First-principles data

Compound; Symmetry; Functional; Remark; Result; experiment
kesterite Cu2CdGeSe4; I-4; PBEsol+D3; -; calculated band-gap energy 0.00 eV; Cu2CdGeSe4 (tetragonal stannite, I-42m): band gap = 1.2 eV (single crystal, 300 K, optical absorption)
Cd2Al2Se5; No. 164; rVV10; without LO-TO splitting; maximum zone-center phonon frequency (no LO-TO splitting) 428 cm-1; -
HfTiN2S; No. 107; AM05; -; calculated direct gap Eg,dir 0.647 eV; -
AgZnAlTe3; No. 8; hybrid DFT (HSE06); -; mean Zn-site bond distance (CN = 4) 2.664 angstrom; -